Ta2C in R-3m, no. 166 was studied in GGA-PBEsol, where its volume equals 13.7 Å³/atom. As measured, Ta2C (P-3m1) has a volume of 13.77 Å³/atom (293 K, diffraction).
Within AM05, C49 TiSi2 in Cmcm (+2% biaxial strain in the (100) plane, other dimensions held) is found to have a density of states within about 0.2 eV of the Fermi level of 0.272 states/eV per atom, an energy relative to the unstrained cell of 10.89 meV/atom and a mean in-plane stress, positive in tension of 6.138 GPa.
MnFe2Si in Fm-3m was studied in PET-OMat-S (machine-learned potential), where its lowest optical phonon at the zone centre (negative if imaginary) equals 268.4 cm⁻¹.
Within HSE, rhombohedral BaTiO3 is found to have a computed band gap of 3.80 eV. When BaTiO3 (tetragonal, P4mm) is measured, the band gap is 3.3 eV.
Within sX-LDA, Ti2MoAu in Fm-3m, no. 225 is found to have a volume of 15.5 Å³/atom.
Within MACE-MPA-0 (machine-learned potential), MgAu2GeO4 in I-4 (remark: without LO-TO splitting) is found to have a highest zone-center phonon of 693 cm-1.
Within HSE, GdLaO2 in C2/m, no. 12 is found to have a computed band gap of 0.00 eV.
Nb8Ag in I4/mmm, no. 139 (-1% biaxial strain in the (001) plane) was studied in MVS, where its density of states within about 0.2 eV of the Fermi level equals 0.925 states/eV per atom.
Within PET-OMAD-S (machine-learned potential), AlB4N5 in I-4m2, no. 119 (-2.25% biaxial strain in the (001) plane, other dimensions held) is found to have an energy relative to the unstrained cell of 16.97 meV/atom and a mean in-plane stress, positive in tension of -18.96 GPa.
Ca3PbF8 in Pm-3m, no. 221 was studied in r²SCAN, where its volume equals 14.4 Å³/atom.
Within MS-PBEl, VMo3 in Fm-3m, no. 225 is found to have a density of states within about 0.4 eV of the Fermi level of 0.541 states/eV per atom and an energy of mixing from Mo and V in the Im-3m structure of -110.5 meV/atom.
GaAlP2 in C2/m, no. 12 was studied in optB88-vdW (remark: doubtful: it includes the strain energy of another functional's geometry), where its formation energy equals -0.39 eV/atom.
Within vdW-DF-C09, LuAl in Pm-3m, no. 221 is found to have a density of states within about 0.2 eV of the Fermi level of 0.393 states/eV per atom, a mean Fermi velocity of 6.459 10⁵ m/s, a shear modulus (Hill average) of 39.86 GPa, a Young's modulus (Hill average) of 101.4 GPa, an elastic constant C11 of 90.65 GPa and an elastic constant C12 of 65.73 GPa.
K2Na2GeO4 in C2/m, no. 12 was studied in GGA-PBEsol, where its volume equals 14.5 Å³/atom.
Within GFN1-xTB (tight binding), W4S3Se5 in P3m1 (-2.4% biaxial strain in the (0001) plane) (remark: doubtful: it relaxed to a cell whose proportions differ from the given one's by over 8%) is found to have a lowest optical phonon at the zone centre (negative if imaginary) of 17.51 cm⁻¹.
Ti4Pt in R-3m, no. 166 was studied in PET-OMat-S (machine-learned potential), where its elastic constant C44 equals 50.73 GPa, its Poisson's ratio (Hill average) equals 0.328, its longitudinal speed of sound in a polycrystal equals 4.960 km/s, its transverse speed of sound in a polycrystal equals 2.508 km/s and its elastic Debye temperature equals 330.6 K.
Within PET-MAD-S 1.6 (machine-learned potential), CdZn2Te3 in Cmc21 is found to have a volume of 30.6 Å³/atom.
Within HSE, Ga7PSb6 in I-4m2, no. 119 (on the lattice of Al7PSb6) is found to have a computed smallest direct gap of 0.648 eV.
Within r²SCAN+SOC, Li2CuAs in P63/mmc is found to have a volume of 14.8 Å³/atom.
Within LDA, Ge2SeTe in R3m, no. 160 is found to have a bulk modulus of 39 GPa. Measurements on Ge2SeTe (alloy, R3m) find a bulk modulus of 43 GPa (synchrotron powder XRD in a diamond anvil cell).
Within PET-OMAD-S (machine-learned potential), CsCl-type CsI in Pm-3m, no. 221 (at 1 GPa) is found to have a volume of 42.5 Å³/atom. Experiment gives CsI (Pm-3m) at ambient pressure a volume of 47.62 Å³/atom (diffraction).
TiNb2CN2 in P3m1, no. 156 was studied in r²SCAN+rVV10, where its spin polarisation near the Fermi level equals 18.96 % and its largest spin moment on one atom equals 0.374 μB.
Cs2RuClBr5 in I4mm, no. 107 was studied in AM05, where its density of states within about 0.2 eV of the Fermi level equals 0.703 states/eV per atom, its spin polarisation near the Fermi level equals -99.88 % and its largest spin moment on one atom equals 1.372 μB.
Within GGA-PBEsol, rutile GeO2 in P42/mnm (+1.5% shear strain between [001] and [110]) (remark: without LO-TO splitting) is found to have a highest zone-center phonon of 817 cm-1. Experiment gives unstrained GeO2 (rutile, P42/mnm) a highest zone-centre phonon of 870 cm⁻¹ (single crystal, nonpolarized backscattering Raman).